Calculated properties

SrNiAs in I41md was studied in r²SCAN, where its average Bader charge of Sr equals 1.38 e, its average Bader charge of Ni equals -0.29 e and its average Bader charge of As equals -1.09 e.

Within r²SCAN, Mn2P in P4/nmm is found to have a Mn 3d orbital occupancy per atom of 5.8, a normalized first moment of the occupied Mn 3d projected density of states about E_F of -2.80 eV, a P 3p orbital occupancy per atom of 4.0 and a normalized first moment of the occupied P 3p projected density of states about E_F of -5.04 eV.

AmSb in Fm-3m was studied in r2SCAN+rVV10, where its 400–700 nm absorption cross section per volume of a sphere in water in the small-particle limit equals 22 μm²/μm³ and its 700–1350 nm absorption cross section per volume of a sphere in water in the small-particle limit equals 12 μm²/μm³.

Ca6N2Se3 in R-3c was studied in r²SCAN, where its bulk modulus equals 57 GPa.

Within r²SCAN, FrCuCoS2 in I-4m2 is found to have an average volume of francium atoms by Bader partitioning of 36.9 Å³, an average volume of copper atoms by Bader partitioning of 13.0 Å³, an average volume of cobalt atoms by Bader partitioning of 12.5 Å³ and an average volume of sulfur atoms by Bader partitioning of 25.6 Å³.

CsReBr4 in Pbca was studied in r2SCAN+rVV10, where its Re–Re nearest-neighbor distance equals 2.24 angstrom, its NN Re–Br separation equals 2.48 angstrom and its NN Cs–Br separation equals 3.61 angstrom.

Ba2PdAg3Sb4 in P-4m2 was studied in r2SCAN+rVV10, where its reflectance dip wavelength equals 630 nm and its reflectivity at the dip wavelength equals 32 %.

Within r²SCAN, YHf2Sn in Cmcm is found to have a plasma energy of 2.02 eV, an rms electron group velocity at E_F of 2.61 ×10⁵ m/s, a ρλ of 36.9 ×10⁻¹⁶ Ω m², a minimum plasma frequency of 1.09 eV, a largest intraband plasma frequency of 2.65 eV and a product of bulk resistivity and mean free path (ρ_0λ) along the optimal axis of 22.5 ×10⁻¹⁶ Ω m².

Within r²SCAN, Sr3Zn4Ge4 in Immm is found to have an optical reflectivity R at 450 nm of 57 %, an optical reflectivity R at 550 nm of 58 %, an optical reflectivity R at 633 nm of 53 % and an optical reflectivity R at 650 nm of 52 %.

Within r²SCAN, Ti3Al in I4/mmm is found to have a L* value of 80, a CIELAB red-green coordinate a* of 0.00, a b* of 2 and a metric chroma C*_ab of 2.

Fe3Pd in P4/mmm was studied in r²SCAN, where its absorptive part of the interband relative permittivity at 0.5 eV equals 63, its absorptive part of the interband relative permittivity at 0.75 eV equals 45, its absorptive part of the interband relative permittivity at 1 eV equals 33, its absorptive part of the interband relative permittivity at 1.25 eV equals 24, its absorptive part of the interband relative permittivity at 1.5 eV equals 20 and its absorptive part of the interband relative permittivity at 2 eV equals 17.

SrTcO3 in Pm-3m was studied in r²SCAN, where its AFM ordering temperature (T_N) equals 913 K, its molecular-field ordering temperature equals 1220 K, its Weiss temperature θ_W equals -1100 K, its spin wave (SW) bandwidth W_SW equals 256 meV and its maximum spin wave speed c_max equals 89 km/s. When SrTcO3 (Pm-3m) is measured, the Néel temperature is 1023 K.

CaLa2InC in P4/mmm was studied in r²SCAN, where its V_zz at the Ca nucleus equals -7.62 ×10²¹ V/m², its electric field gradient asymmetry η at the calcium nucleus equals 0.00, its size of the Ca NMR quadrupolar coupling C_Q equals 7.52 MHz, its highest ν_NQR(Ca) equals 1.61 MHz, its V_zz at the La nucleus equals -30.2 ×10²¹ V/m² and its electric field gradient asymmetry η at the lanthanum nucleus equals 0.33.

Within r²SCAN, Sc2AuZn3 in Pmm2 is found to have a Sc 3d orbital occupancy per atom of 2.1, a normalized first moment of the occupied Sc 3d projected density of states about E_F of -1.89 eV, an Au 5d orbital occupancy per atom of 9.6, a normalized first moment of the occupied Au 5d projected density of states about E_F of -5.16 eV, a Zn 3d orbital occupancy per atom of 9.9 and a normalized first moment of the occupied Zn 3d projected density of states about E_F of -7.38 eV.

Within r2SCAN+rVV10, GeSbSe in Pnna is found to have a calculated direct band gap of 1.38 eV and a calculated band gap including spin-orbit coupling of 1.33 eV.

Within r²SCAN, Co6NiRh in P-6m2 is found to have an average Bader charge of Co of 0.12 e, an average Bader charge of Ni of -0.17 e and an average Bader charge of Rh of -0.57 e.